Simulation summary

Rb2NbF4 (space group I4/mmm) | PBEsol | mass per unit volume 4.457 g/cm^3 | average nearest-neighbor distance ⟨dNN⟩ 2.326 angstrom | cell length a 4.250 angstrom | lattice constant c 14.02 angstrom | mean distance between the rubidium site and the 9 closest atoms 2.959 angstrom
Nb6CN2 (space group P312, #149) | r2SCAN | mass per unit volume 8.090 g/cm^3 | average nearest-neighbor distance ⟨dNN⟩ 2.169 angstrom | cell length a 5.343 angstrom | lattice constant c 4.961 angstrom | mean distance between the niobium site and the 3 closest atoms 2.173 angstrom
ZrSrN2 (space group R-3m, #166) | PBEsol | mass per unit volume 6.032 g/cm^3 | average nearest-neighbor distance ⟨dNN⟩ 2.351 angstrom | cell length a 3.347 angstrom | lattice constant c 17.61 angstrom | mean distance between the zirconium site and the 6 closest atoms 2.264 angstrom [experimental value: a = 3.373, c = 17.676 Å (powder X-ray diffraction)]
Zn2HfSb (space group I-4m2, #119) | r2SCAN | mass per unit volume 9.834 g/cm^3 | average nearest-neighbor distance ⟨dNN⟩ 2.818 angstrom | cell length a 3.985 angstrom | lattice constant c 9.167 angstrom | mean distance between the hafnium site and the 12 closest atoms 2.964 angstrom
MoAl2 (space group P2/m) | r2SCAN | mass per unit volume 5.439 g/cm^3 | average nearest-neighbor distance ⟨dNN⟩ 2.650 angstrom | cell length a 4.905 angstrom | lattice constant b 2.752 angstrom | lattice constant c 6.790 angstrom | β (conventional cell) 92.94 degrees
ordered Cd0.25Zn0.75Se0.25Te0.75 (space group Pmm2, #25) | r2SCAN | mass per unit volume 5.591 g/cm^3 | average nearest-neighbor distance ⟨dNN⟩ 2.579 angstrom | cell length a 4.331 angstrom | lattice constant b 8.620 angstrom | lattice constant c 6.128 angstrom | mean distance between the cadmium site and the 4 closest atoms 2.738 angstrom
ZrMgNa2S4 (space group P2/m, #10) | r2SCAN | mass per unit volume 2.987 g/cm^3 | average nearest-neighbor distance ⟨dNN⟩ 2.642 angstrom | cell length a 6.510 angstrom | lattice constant b 3.771 angstrom | lattice constant c 6.909 angstrom | β (conventional cell) 108.3 degrees
Zn3Sb6SeS2 (space group Cm) | r²SCAN+D3(BJ) | mass per unit volume 5.331 g/cm^3 | average nearest-neighbor distance ⟨dNN⟩ 2.580 angstrom | cell length a 6.922 angstrom | lattice constant b 11.99 angstrom | lattice constant c 8.354 angstrom | β (conventional cell) 106.0 degrees